First-principles data

* Al₃P₂As(112̄0) surface [P3m1], 9.9 Å film: RPBE+D3 ionization potential 5.48 eV
* BaHCl (barium hydride chloride), (100) thin film, about 9 Å thick: RPBE ionization potential 4.85 eV
* corundum-type indium(III) oxide(0001) surface, 7.4 Å film: PBE+D3(BJ) ionization potential 6.72 eV [lab value: In2O3 (Ia-3): ionisation energy = 8.15 eV]
* LaCuOS [P4/nmm], (100) surface, 7.9 Å film: DFT-PBEsol ionization potential 3.98 eV
* ZnSiN₂ (zinc silicon nitride) [R3̄m], (112̄0) face, 5.7 Å film: revPBE+D3(BJ) ionization potential 5.04 eV
* Ga₃AsSb₂(112̄0) surface [P3m1], 6.4 Å film: DFT-PBE ionization potential 4.75 eV
* zinc-blende cadmium telluride(110) surface [F4̄3m], 11.7 Å film: DFT (LDA) ionization potential 5.46 eV [lab value: ionisation energy = 5.8 eV ((110) face)]
* ordered BiOCl₀.₇₅Br₀.₂₅ [Amm2], ultrathin sheet, 1 layer: PBEsol+D3(BJ) ionization potential 7.57 eV
* LiGaO₂ (lithium gallate) [I4₁/amd], (001) face, 10.7 Å film: DFT-r2SCAN ionization potential 5.83 eV
* ordered Hg₀.₆Zn₀.₄Se₀.₂Te₀.₈(112̄0) surface [R3m], 4.4 Å film: DFT (LDA) ionization potential 5.39 eV
* SnSSe [P2₁/m], ultrathin sheet, 1 layer: PBE+D3(BJ) ionization potential 6.06 eV
* ordered Al₀.₅Ga₀.₅P(112̄0) surface [P3m1], 9.7 Å film: MS2 ionization potential 5.87 eV
* rhombohedral chromium(III) chloride, ultrathin sheet, 2 layers: LAK ionization potential 7.63 eV
* Sn2BiSb3Te8 [Pm], sheet, 2 layers: PBE0@PBE ionization potential 5.03 eV
* chalcopyrite copper indium diselenide(110) surface [I4̄2d], 8.3 Å film: PBE+D3 ionization potential 4.98 eV [lab value: CuInSe2 (I-42d): ionisation energy = 5.65 eV (single crystal, (011) face, photoelectron spectroscopy)]
* 3R-molybdenum disulphide [R3m], ultrathin sheet, 1 layer: HSE06@PBE ionization potential 6.11 eV [lab value: MoS2 (2H monolayer, P63/mmc): ionisation energy = 6.02 eV (monolayer, UPS)]